Calculated properties

1. monoclinic strontium lanthanum copper telluride SrLaCuTe$_{3}$ in P2$_{1}$/m, (010)-oriented surface, t$_{film}$ = 4.4 Å: WC valence band maximum below the vacuum level 5.0 eV
2. Pt$_{2}$S$_{3}$Se, S-site Te (site 1 of 3) in a sheet, 5.56% Te doping: GGA-PBEsol (remark: doubtful) valence band maximum below the vacuum level 5.9 eV
3. Mg2Cd2STe3 in Cm, (010) surface, 4.4 Å film: HSE valence band maximum below the vacuum level 6.4 eV
4. rhombohedral Mg$_{2}$Cd$_{3}$S$_{4}$Te in R3m, (11$\bar{2}$0)-oriented surface, t$_{film}$ = 6.3 Å: HISS valence band maximum below the vacuum level 6.4 eV
5. trigonal cadmium cobalt fluoride CdCo$_{2}$F$_{6}$ in P$\bar{3}$1m, (10$\bar{1}$0)-oriented surface, t$_{film}$ = 17.9 Å: HSE (remark: doubtful: the cells may be in different spin or electronic states, so their differences needn't come from the stated change) valence band maximum below the vacuum level 6.7 eV
6. trigonal cesium thallium zinc antimonide CsTlZn$_{2}$Sb$_{2}$ in P$\bar{3}$m1, (11$\bar{2}$0)-oriented surface, t$_{film}$ = 9.0 Å: HISS valence band maximum below the vacuum level 4.0 eV
7. tetragonal LiCdPSe$_{4}$ in I$\bar{4}$, (100)-oriented surface, t$_{film}$ = 12.4 Å: r2SCAN+D3(BJ) valence band maximum below the vacuum level 6.1 eV
8. Y3CuO6 in P-1, (110) surface, 5.8 Å film: r2SCAN+D3(BJ) valence band maximum below the vacuum level 5.8 eV
9. trigonal germanium monophosphide in P$\bar{3}$m1, sheet, number of layers: 1: LDA valence band maximum below the vacuum level 6.0 eV
10. monoclinic bismuth telluride BiTe$_{2}$ in C2/m, sheet, 2-layer stack: r2SCAN+D3(BJ) (remark: doubtful) valence band maximum below the vacuum level 4.7 eV
11. SrTiO3 in P21/m, (010) surface, 5.8 Å film: GGA-PBEsol valence band maximum below the vacuum level 5.1 eV; vs observed: SrTiO3 (cubic perovskite, Pm-3m): ionisation energy = 7.5 eV ((001) face, photoelectron spectroscopy)
12. rhombohedral zirconium titanium sulfide Zr$_{3}$TiS$_{8}$ in R$\bar{3}$m, sheet, 3-layer stack: r2SCAN+D3(BJ) valence band maximum below the vacuum level 6.6 eV
13. MgPbS2 in C2/m, (100) surface, 5.6 Å film: r2SCAN+rVV10 valence band maximum below the vacuum level 4.9 eV
14. orthorhombic CaH$_{2}$F$_{4}$ in Fddd, (010)-oriented surface, t$_{film}$ = 7.5 Å: LDA valence band maximum below the vacuum level 8.7 eV
15. Mg3Bi2 in R-3c, (0001) surface, 17.2 Å film: HSE valence band maximum below the vacuum level 5.3 eV
16. monoclinic cesium indium bromide CsInBr$_{2}$ in C2/c, (001)-oriented surface, t$_{film}$ = 16.7 Å: mTASK valence band maximum below the vacuum level 4.6 eV
17. half-Heusler VRuSb in F-43m, (110) surface, 12.7 Å film: MVS valence band maximum below the vacuum level 4.5 eV
18. tetragonal hafnium(IV) oxide, (100)-oriented surface, t$_{film}$ = 5.3 Å: WC (remark: doubtful: the cell's symmetry or starting geometry may have kept it from a lower structure) valence band maximum below the vacuum level 4.7 eV
19. CoSb2O3Br2, sheet: r2SCAN+rVV10 (remark: not the ground state) valence band maximum below the vacuum level 5.7 eV
20. orthorhombic scandium gallium nitride ScGa$_{2}$N$_{3}$ in Cmc2$_{1}$, (110)-oriented surface, t$_{film}$ = 9.7 Å: r2SCAN+D3(BJ)-ATM+SOC valence band maximum below the vacuum level 5.0 eV
21. Na4InBr5, (100) film, about 14 Å thick ({310} on the underlying cubic axes), with K for the outermost Na: r²SCAN valence band maximum below the vacuum level 3.7 eV
22. InGaSeTe, In-site Pb in a sheet, substitution level 1/9: HSE (remark: doubtful) valence band maximum below the vacuum level 4.5 eV
23. trigonal plumbous iodide in P3m1, sheet, 3-layer stack: LDA valence band maximum below the vacuum level 6.4 eV
24. WMoS2Te2, neutral S vacancy (next to 2 Mo and 1 W) in a sheet, 36-atom cell: r²SCAN (remark: doubtful) valence band maximum below the vacuum level 4.2 eV